Simulation summary

According to GGA-PBE, MgCuZn4O6 [P3m1] (at 8 gigapascals) (remark: doubtful) has a N(E) within ~0.4 eV of EF of 0.240 states/eV per atom, a spin polarization P close to the Fermi level of -25.88 % and a largest local magnetic moment (spin contribution) of 0.245 μ_B.

At the GGA-PBEsol level, Ta3CN2 [Amm2] (+0.75% uniaxial strain along [010]) shows a N(E) within ~0.4 eV of EF of 0.229 states/eV per atom, an E_strained − E_unstrained of 0.724 meV atom⁻¹ and a tension-positive uniaxial stress of 3.049 GPa.

At the rev-vdW-DF2 level, Nb4AlTe8 [F-43m] (-1.5% (111) biaxial strain) shows a N(E) within ~0.4 eV of EF of 0.497 states/eV per atom.

At the r²SCAN level, Ta2W2GeSi7 [Imm2] shows a N(E) within ~0.4 eV of EF of 0.239 states/eV per atom.

According to MS2, cubic Mn3Ga [Fm-3m] (spins alternating (110) planes) has a N(E) within ~0.4 eV of EF of 0.751 states/eV per atom and a largest local magnetic moment (spin contribution) of 2.061 μ_B. In the lab, Mn3Ga (I4/mmm) shows an ordered moment of 3 μB (powder, for Mn, neutron diffraction).

At the optB86b-vdW level, Sn6SSe3Te2 [C2/m] (cell parameters taken from Ge6SSe3Te2) shows a N(E) within ~0.4 eV of EF of 0.165 states/eV per atom.

According to GGA-PBEsol, Nb3CN2 [Immm] has a N(E) within ~0.4 eV of EF of 0.434 states/eV per atom.

At the GGA-PBE level, Ag3Cu4Al5 [Cmm2] (at 5 gigapascals) (remark: doubtful) shows a N(E) within ~0.4 eV of EF of 0.273 states/eV per atom.